formula; space group; expt.; functional; calculated band gap [eV]
Ag1 Cs1 Se4; P2₁2₁2₁; band gap = 1.63 eV (optical diffuse reflectance); r2SCAN+rVV10; 1.46